Computed values

Crystal	Symmetry	System	Method	Remark	Result	experiment
Hf2P2Se	P-3m1	-	HSEsol	-	calculated band gap 0.54 eV	-
AlIn₃Sb₂As₂	C2	at 0.5 GPa	PBEsol	-	volume 29.4 Å³/atom	-
SnZnNa₂Cl₆	R3	-	optB88-vdW	doubtful: it includes the strain energy of another functional's geometry	E_form -1.56 eV per atom	-
PtFeCaSi₂	I4̄m2	-	HSE12	-	density of electronic states g(E) within roughly 0.2 eV on either side of the Fermi level 0.217 states/eV per atom	-
CdHgS2	R3m	at 3 GPa	HISS	-	calculated band gap 1.54 eV	-
FrCsTiCl6	F-43m	-	BEEF-vdW	-	arithmetic mean of the Voigt and Reuss shear moduli 4.58 GPa; aggregate Young's modulus Y (VRH) 11.93 GPa; maximum zone-centre phonon frequency ω_max of the modelled cell 302.7 cm⁻¹; ΔE_mix vs. Fm3̄m Fr₂TiCl₆ and Fm3̄m Cs₂TiCl₆ 0.638 meV atom⁻¹; polycrystalline Poisson's ratio ν (Hill average) 0.303; polycrystalline P-wave velocity 2.203 km/s	-
SnCu₂BeTe₄	I4̄	-	PBEsol	-	E_form -0.15 eV per atom	-
Nb6CN2	P-31m	-	HISS+SOC	-	density of electronic states g(E) within roughly 0.2 eV on either side of the Fermi level 0.257 states/eV per atom	-
Sc₂Lu₂N₂O₃	Cm	-	PBE0	-	calculated band gap 3.84 eV	-
AuTi₄AsN₂	P6̄m2	-	OFR2	doubtful: it includes the strain energy of another functional's geometry	E_form -1.33 eV per atom	-
Mo₅NbZr₂	C2/m	-	MACE-MPA-0 (machine-learned potential)	-	volume 17.4 Å³/atom	-
MnPtNi2	C2/m	-	r2SCAN+rVV10	-	density of electronic states g(E) within roughly 0.4 eV on either side of the Fermi level 0.619 states/eV per atom; DOS spin polarization near EF -18.90 %; highest spin magnetic moment among all atomic sites 3.771 μB	-
Pb₄Al₄Sc₃Y	Cm	-	r2SCAN	-	average nearest-neighbor distance at the 9-coordinate Pb site 3.053 angstrom	-
AgInSe2	R-3m	-0.75% uniaxial strain along [1-100]	HSE06	-	volume 22.6 Å³/atom	unstrained AgInSe2 (I-42d): volume = 27.27 Å³/atom (diffraction)
CuIrTi	Cmcm	cell parameters taken from ZrIrCu	PBEsol	-	density of electronic states g(E) within roughly 0.2 eV on either side of the Fermi level 0.778 states/eV per atom	-
Sn₃Si₅	P4̄3m	-	HSE06	-	calculated minimum direct band gap 1.121 eV; directionally averaged hole effective mass (harmonic mean) 0.163 m₀; arithmetic mean of the Voigt and Reuss shear moduli 47.68 GPa; aggregate Young's modulus Y (VRH) 117.1 GPa; single-crystal elastic constant C11 119.1 GPa; single-crystal elastic constant C12 48.19 GPa	-
Zn₃CdSe₄	Pm	-	HSE06	-	calculated minimum direct band gap 2.067 eV	Zn3CdSe4 (alloy, F-43m): band gap = 2.46 eV (film, 15 K, photoluminescence)
W₅MoNb₄Ta₂	Cm	-	HSEsol	-	calculated band gap 0.00 eV	-
Pb2HfZrO6	Imm2	-	PBEsol	-	calculated minimum direct band gap 1.853 eV	-
RhSr₂	Fm3̄m	-	LDA	-	calculated band gap 0.00 eV	-
ScRh3	Pm-3m	on the lattice of TaRh3	HSE06	without LO-TO splitting	highest phonon wavenumber at q = 0 (without LO–TO splitting) 257 cm⁻¹	-
AlGaSeS	P3m1	-	r2SCAN+D3(BJ)	-	effective mass of electrons 0.53 m₀	-
In2GeS	I-42d	-	revPBE0	-	calculated minimum direct band gap 1.182 eV	-
AuAgTa₁₀	C2/m	-	MACE-MPA-0 (machine-learned potential)	-	volume 18.1 Å³/atom	-